Calculated properties

1. InLa2SbTe6 (#8): B3LYP theoretical Eg^dir 1.559 eV
2. CuLiNi4 (#10): HSE06 density of states within about 0.4 eV of the Fermi energy 0.302 states/eV per atom, spin polarization P close to the Fermi level -28.11 %, largest local magnetic moment (spin contribution) 0.888 μB
3. Ca4P2IBr (P2/m): PET-MAD-S 1.6 (machine-learned potential) V/N 28.6 Å³/atom
4. Ca4Sr2TeSe5 (#12): r2SCAN V/N 28.7 Å³/atom
5. CdAu2SiTe4 (#121): HSE06 E_f -0.20 eV atom⁻¹
6. SnNb2 (#65), constrained to the Hf2Sn lattice: r2SCAN (remark: without LO-TO splitting) highest-frequency Γ mode without LO–TO splitting 192 cm⁻¹
7. ZrHfLa2N2O4 (#5): HISS (remark: doubtful: it includes the strain energy of another functional's geometry) ΔH_mix relative to LaHfNO2 (I212121) and LaZrNO2 (I212121) -0.033 meV per atom
8. MgCeSn (I4/mmm), +3% biaxial strain in the (100) plane: LDA density of states within about 0.2 eV of the Fermi energy 3.508 states/eV per atom, spin polarization P close to the Fermi level 78.03 %, largest local magnetic moment (spin contribution) 0.758 μB; vs measured: unstrained MgCeSn (Pnma): ordered moment = 1.45 μB (for Ce, 2 K, neutron powder diffraction)
9. FeCo2 (#15): HSE06 density of states within about 0.2 eV of the Fermi energy 0.308 states/eV per atom, spin polarization P close to the Fermi level -28.27 %, largest local magnetic moment (spin contribution) 3.268 μB
10. Si2ClF5 (I4mm): SCAN0 theoretical Eg^dir 6.574 eV
11. HfSnS3Te (P3m1): r2SCAN+D3(BJ) density ρ 5.751 g/cc, mean nearest-neighbour distance 2.627 Å, lattice constant a 3.743 Å, cell parameter along the c axis 12.40 Å, average distance from the Hf site to its 6 nearest neighbors 2.567 Å
12. MgAuTa2 (#123), constrained to the Ta2AuAl lattice: HSE06 theoretical VBM–CBM gap 0.00 eV